Simulation summary

Calculations on a 2D form of GaBi₂SbTe₆ with PW91 yield an ionization potential of 5.14 eV. With HSE06@PBE, we obtain for a 2D form of MoSe₂ (under -1% of biaxial strain in its plane) an ionization potential of 5.41 eV. Calculations on a 2D form of Sn₂PtS₃Se₃ (Cm) (1 layer) with r2SCAN+rVV10 (remark: doubtful) yield an ionization potential of 5.94 eV. Calculations on a 2D form of GeP (C2/m) (1 layer) with PBE+D3 yield an ionization potential of 5.85 eV. With AM05, we obtain for a thin film exposing the (010) face of Cd₂SnO₄ (about 10 Å thick, with Ge for the outermost Cd) an ionization potential of 5.94 eV. Calculations on CdZn₂SSe₂ (010) (Cm) (4.1 Å film) with LDA yield an ionization potential of 6.13 eV. Calculations on NbP (110) (I4₁md) (8.2 Å film) with r²SCAN yield an ionization potential of 3.95 eV. Calculations on a 2D form of TiIrBr₆ (C2) (1 layer) with LDA yield an ionization potential of 4.96 eV. Calculations on trirutile ZnSb₂O₆ (100) (7.0 Å film) with GGA-PBEsol yield an ionization potential of 8.11 eV. Calculations on rock-salt NaCl (110) (4.0 Å film) with PBE+D3(BJ) yield an ionization potential of 6.55 eV. In the lab, NaCl (Fm-3m) shows an ionisation energy of 8.54 eV (photoelectric threshold). With r²SCAN, we obtain for Ga₄AlAs₅ (112̄0) (Cm) (6.0 Å film) an ionization potential of 5.34 eV. With r2SCAN+D3(BJ), we obtain for a sheet of Ga2TeSe (P3m1) (1 layer) (remark: doubtful) an ionization potential of 5.72 eV. Calculations on a sheet of Na2ReI4Br2 with GGA-PBEsol yield an ionization potential of 6.01 eV. With LDA+SOC, we obtain for a 2D form of 2H ε-GaSe (1 layer) an ionization potential of 6.04 eV. Experimentally, GaSe (P-6m2) has an ionisation energy of 5.4 eV (ultraviolet photoemission in ultrahigh vacuum). With LDA, we obtain for Ga₅P₃As₂ (112̄0) (R3m) (7.8 Å film) an ionization potential of 5.27 eV. With LDA, we obtain for a 2D form of Bi₃SbTe₆ (Pm) (1 layer) an ionization potential of 5.44 eV. With HSE06@PBE, we obtain for B₃N₂P (100) (Imm2) (6.9 Å film) an ionization potential of 6.46 eV. With r2SCAN+rVV10, we obtain for a 2D form of Bi₅SbSeTe₈ (Cm) (2 layers) an ionization potential of 5.08 eV. With WC, we obtain for Al₂PSb (112̄0) (R3m) (4.1 Å film) an ionization potential of 5.70 eV. With r²SCAN, we obtain for beta-Sn₃N₄ (0001) (8.6 Å film) an ionization potential of 5.92 eV. In the lab, Sn3N4 (Fd-3m) shows an ionisation energy of 5.9 eV (film). With rev-vdW-DF2, we obtain for Si₂CGe (112̄0) (P3m1) (7.0 Å film) an ionization potential of 4.88 eV. Calculations on Ga₂NAs (112̄0) (P3m1) (7.3 Å film) with RPBE yield an ionization potential of 4.90 eV. Calculations on thortveitite-type In₂Si₂O₇ (110) (5.2 Å film) with LDA yield an ionization potential of 7.52 eV. Calculations on the (11-20) surface of Cd2ZnSeTe2 (P3m1) (6.6 Å film) with GGA-PBEsol yield an ionization potential of 5.35 eV.